Simulation summary

Within rigid-ion Morse (force field), monoclinic Ca2Sn3O8 in C2/m, no. 12 (-1% [010] uniaxial strain) is found to have a volume per atom of 14 Å3/atom.
orthorhombic ordered Hf0.2Zr0.8 in Immm, no. 71 (+1% (010) biaxial strain) was studied in PBEsol, where its volume per atom equals 22 Å3/atom.
In experiments on AgAlTe2 (I-42d), the volume is 29.31 Å³/atom (diffraction). tetragonal silver aluminum telluride in P4_2/m, no. 84 was studied in MACE-MPA-0 (machine-learned potential), where its volume per atom equals 38 Å3/atom.
CsRb3C4N4 in Fmm2 was studied in N12, where its volume per atom equals 28 Å3/atom.
cubic CrNi3S4 in P-43m, no. 215 was studied in BEEF-vdW, where its volume per atom equals 18 Å3/atom.
Within LDA, hexagonal Sc2Cd in P6_3/mmc, no. 194 is found to have a volume per atom of 21 Å3/atom.
tetragonal ordered Cs3Au2Br0.5Cl0.5 in I4/mmm, no. 139 was studied in r2SCAN, where its volume per atom equals 39 Å3/atom.
Within PBEsol, triclinic Hg3MgZn3Se7 in P1, no. 1 is found to have a volume per atom of 25 Å3/atom.
trigonal Rh2In3 in P-3m1, no. 164 was studied in r²SCAN+rVV10, where its volume per atom equals 19 Å3/atom.
half-Heusler MgPtSb was studied in PBEsol+SOC, where its volume per atom equals 21 Å3/atom.
Within HISS, hexagonal Hf2GaN in P6_3/mmc, no. 194 (+0.5% [1-100] uniaxial strain) is found to have a volume per atom of 15 Å3/atom.
tetragonal Y3PdAg2 in P4/mmm, no. 123 (pressurized to 1 GPa) was studied in r²SCAN-L, where its volume per atom equals 23 Å3/atom.